Computed values

## double perovskite Ba2MgWO6 (space group Fm-3m)
RPBE results
volume: 14.1 Å³ per atom
expt.: volume 13.35 Å³/atom (diffraction)

## K4Nb2S11 (space group Pca21)
PBE0 results
calculated least direct gap: 3.05 eV

## tetragonal CsPb2Br5
LAK results
isotropic shear modulus: 9.02 GPa
isotropic Young's modulus: 22.9 GPa
isotropic Poisson's ratio: 0.268
elastic constant C11: 31.7 GPa
elastic constant C12: 20.2 GPa
elastic constant C13: 9.0 GPa

## beta-Bi2Mo2O9
r2SCAN, corrected for spin-orbit coupling results
formation energy: -1.78 eV per atom

## LiI (space group Fm-3m)
MS2 results
lattice constant a: 5.956 Å
expt.: a = 6 Å (rock salt, X-ray diffraction)

## Cr2SiO4 (space group Fddd)
vdW-DF3-opt2 results
lattice constant a: 5.736 Å
lattice constant b: 9.572 Å
lattice constant c: 10.998 Å
expt.: a = 5.701, b = 9.585, c = 11.165 Å (diffraction, on the paper's own axes)

## CuHg(SeO3)2 (space group P2_1/c)
vdW-DF2 results
formation energy: -0.73 eV per atom

## PbVO2(SeO3)F (space group Pbca)
BLYP results
formation energy: -1.77 eV per atom

## orthoferrite SmFeO3
vdW-DF2 results
remark: in its own antiferromagnetic order; 4f moments left out
net magnetic moment: 0.00 μB per atom
expt.: saturation moment per atom 0.0082 μB (orthoferrite, in a saturating field, weak ferromagnetic moment of canted antiferromagnet)

## phenakite-type Li2MoO4
PBE results
longitudinal speed of sound: 4.75 km/s
transverse speed of sound: 2.48 km/s
Debye temperature: 340 K

## PrRu4P12 (space group Im-3)
rev-vdW-DF2 results
lattice constant a: 8.089 Å
expt.: a = 8.042 Å (filled skutterudite, 300 K, synchrotron diffraction)

## PbBi2S4 (space group Pnma)
PBE+D3 results
isotropic shear modulus: 27.9 GPa
isotropic Young's modulus: 71.3 GPa
isotropic Poisson's ratio: 0.280
elastic constant C11: 81.4 GPa
elastic constant C12: 35.6 GPa
elastic constant C13: 31.1 GPa